Calculated properties

HISS+SOC predicts that intermetallic TiRhPtPd (P-1) has a mean atomic volume of 14.3 A^3/atom.
r2SCAN predicts that intermetallic SrPtGa₃ (I4mm) has a mean atomic volume of 20.4 A^3/atom.
PBEsol gives Cs₂KRbMg₂Cd₂Sb₄ (Fmm2) a mean atomic volume of 33.8 A^3/atom.
r2SCAN predicts that Mg2Sn2GeO8 (C2) has a mean atomic volume of 11.7 A^3/atom.
PBEsol gives intermetallic RhPdGa (I4mm) a mean atomic volume of 13.9 A^3/atom.
HSE06+D3 gives Hf₃S₂Se₂Te₂ (C2) a mean atomic volume of 27.0 A^3/atom.
SevenNet-l3i5 (machine-learned potential) gives antifluorite Mg₂Si a mean atomic volume of 21.4 A^3/atom. Experimentally, it has a volume of 21.22 Å³/atom (diffraction).
r2SCAN gives intermetallic NiAu₄Ag (P4/mmm) a mean atomic volume of 16.3 A^3/atom.